First-principles data

Within revPBE, rock-salt BaS (Fm-3m) is found to have a hole effective mass m_h* harmonically averaged over directions of 0.604 mₑ.

Within r2SCAN meta-GGA, rutile GeO2 (P4_2/mnm, #136) (+1.5% equibiaxial strain in (001)) is found to have a calculated energy band gap of 2.14 eV. Experimentally, unstrained GeO2 (rutile, P42/mnm) has a band gap of 4.6 eV.

Within DFT (PBEsol), HfMoC (P3m1) is found to have a mean density of states in a window of roughly ±0.2 eV centred on E_F of 0.676 states/eV per atom, an average electron speed at the Fermi level of 2.193 10⁵ m/s, an intraband plasma frequency ω_p (isotropic average) of 2.452 eV, a basal-plane Drude plasma energy ħω_p of 2.555 eV, an unscreened plasma frequency along c of 2.231 eV and an orientation-averaged ρλ product of 18.54 10⁻¹⁶ Ω m².

In2SbP (P-4m2) was studied in DFT-LDA, where its average volume per atom equals 28.9 Å3/atom.

Within DFT (PBEsol), Mo1 Ta1 W2 (P4mm, #99) (at the lattice parameters of TiTaW2) is found to have a (ρλ)_ab of 8.374 10⁻¹⁶ Ω m² and an out-of-plane (c-axis) ρλ product of 8.774 10⁻¹⁶ Ω m².

hexagonal close-packed Y was studied in DFT-LDA, where its mean density of states in a window of roughly ±0.2 eV centred on E_F equals 1.913 states/eV per atom and its average electron speed at the Fermi level equals 2.588 10⁵ m/s.

C2 N1 Ti2 V1 (I4mm, #107) was studied in PET-OMat-S (machine-learned potential), where its enthalpy of formation equals -1.04 eV per atom.

V (Im-3m, #229) was studied in DFT (PBEsol), where its unit-cell parameter a equals 2.959 angstrom, its D_calc equals 6.527 g/cm³ and its average nearest-neighbor distance equals 2.563 angstrom. Measurements on it find a = 3.03 Å (bcc) and a density of 6 g/cm³ (cubic).

B2 PdCu (Pm-3m, #221) (+2% [110] uniaxial strain) was studied in DFT (PBEsol) (remark: doubtful), where its mean density of states in a window of roughly ±0.2 eV centred on E_F equals 0.726 states/eV per atom.

Ge3 O8 Si1 (Immm, #71) was studied in DFT (PBEsol), where its D_calc equals 5.728 g/cm³, its average nearest-neighbor distance equals 1.831 angstrom, its unit-cell parameter a equals 5.670 angstrom, its cell length b equals 6.174 angstrom, its c equals 6.194 angstrom and its avg. distance from Ge to its 6 NNs equals 1.889 angstrom.

Al1 Ni1 Ru1 (P3m1, #156) was studied in MACE-MPA-0 (machine-learned potential), where its elastic stiffness c44 equals 83.45 GPa, its Hill-averaged Poisson ratio equals 0.311, its aggregate compressional wave velocity V_P equals 6.290 km s⁻¹, its isotropic aggregate V_S equals 3.292 km s⁻¹ and its Debye temperature derived from elastic moduli equals 466.9 K.

Within DFT (PBEsol), Al4 As3 N1 (P-43m, #215) is found to have an incompressibility of 90 GPa.

rock-salt ScAs (Fm-3m) was studied in DFT (PBEsol), where its average volume per atom equals 19.9 Å3/atom. Experiment gives it a volume of 20.39 Å³/atom (diffraction).

C1 N1 Na1 O1 (R3m, #160) was studied in DFT (PBEsol) (remark: without LO-TO splitting), where its maximum zone-center phonon frequency (no LO-TO splitting) equals 2267 cm-1.

Within SevenNet-l3i5 (machine-learned potential), Al1 C1 Nb1 W1 (P-6m2, #187) is found to have a lowest optical phonon frequency at Γ (imaginary shown as negative) of 48.27 cm-1.

C4 Ta2 Ti1 V1 (P4/mmm, #123) was studied in MACE-MPA-0 (machine-learned potential), where its incompressibility equals 330 GPa.

Within DFT (PBE), fluorite-type LaH2 is found to have an average volume per atom of 15.1 Å3/atom. Measurements on it find a volume of 15.00 Å³/atom (diffraction).

Within DFT (PBE), O8 P2 Sc1 Y1 (I-4m2, #119) is found to have an enthalpy of formation of -2.90 eV per atom.

Mo1 S4 Sr1 (I4_1/a, #88) was studied in PET-OMAD-S (machine-learned potential), where its isotropic shear modulus μ (Hill approximation) equals 11.54 GPa, its aggregate Young's modulus Y (VRH) equals 31.36 GPa, its elastic stiffness c11 equals 55.91 GPa, its elastic stiffness c12 equals 29.46 GPa, its elastic stiffness c13 equals 28.30 GPa and its elastic stiffness c33 equals 49.19 GPa.

Within DFT (PBEsol), rock salt AgI is found to have an average volume per atom of 26.8 Å3/atom. When AgI (P6mm) is measured, the volume is 34.45 Å³/atom (diffraction).

Within EAM (force field), MgAl7 (P-6m2) is found to have an isotropic aggregate V_S of 2.551 km s⁻¹ and a Debye temperature derived from elastic moduli of 331.8 K.

ScGe (Cmcm) was studied in r2SCAN meta-GGA (remark: doubtful), where its average electron speed at the Fermi level equals 4.802 10⁵ m/s.

Within DFT (PBEsol), B3N2P (Imm2) is found to have an isotropic shear modulus μ (Hill approximation) of 251.7 GPa, an aggregate Young's modulus Y (VRH) of 577.1 GPa, a Hill-averaged Poisson ratio of 0.147, an estimated Vickers hardness (empirical correlation) of 38.00 GPa and an aggregate compressional wave velocity V_P of 13.55 km s⁻¹.

Hf1 Si1 Ti1 (R3m, #160) was studied in PET-OMat-S (machine-learned potential) (remark: without LO-TO splitting), where its maximum zone-center phonon frequency (no LO-TO splitting) equals 398 cm-1.